Simulation summary

In the lab, Ag (Fm-3m) shows a Poisson's ratio of 0.37 (polycrystal, 295 K), a longitudinal speed of sound of 3.8 km/s and a transverse speed of sound of 1610 m/s (298 K). In the lab, Ag (phase not stated) shows a Debye temperature of 225 K (low temperature limit). When hcp silver is calculated with SevenNet-l3i5 (machine-learned potential), the elastic constant C44 is 19.31 GPa, the Poisson's ratio (Hill average) is 0.389, the longitudinal speed of sound in a polycrystal is 3.492 km/s, the transverse speed of sound in a polycrystal is 1.487 km/s and the elastic Debye temperature is 190.8 K.

When LaYPt4Ga4 [P4/nmm] (2 + 2 superlattice) is calculated with SevenNet-0 (machine-learned potential), the elastic constant C44 is 3.18 GPa, the Poisson's ratio (Hill average) is 0.479, the longitudinal speed of sound in a polycrystal is 3.195 km/s, the transverse speed of sound in a polycrystal is 0.641 km/s and the elastic Debye temperature is 81.26 K.

When BaSrMg2Co2Ga4 [P4/mmm] (superlattice, 1/1 stacking) is calculated with MACE-MPA-0 (machine-learned potential), the elastic constant C44 is 19.19 GPa, the Poisson's ratio (Hill average) is 0.241, the longitudinal speed of sound in a polycrystal is 4.506 km/s, the transverse speed of sound in a polycrystal is 2.632 km/s and the elastic Debye temperature is 310.7 K.

When ZrGeO4 [I41/amd] is calculated with rigid-ion Morse (force field), the elastic constant C44 is 46.73 GPa, the Poisson's ratio (Hill average) is 0.358, the longitudinal speed of sound in a polycrystal is 7.878 km/s, the transverse speed of sound in a polycrystal is 3.706 km/s and the elastic Debye temperature is 545.3 K.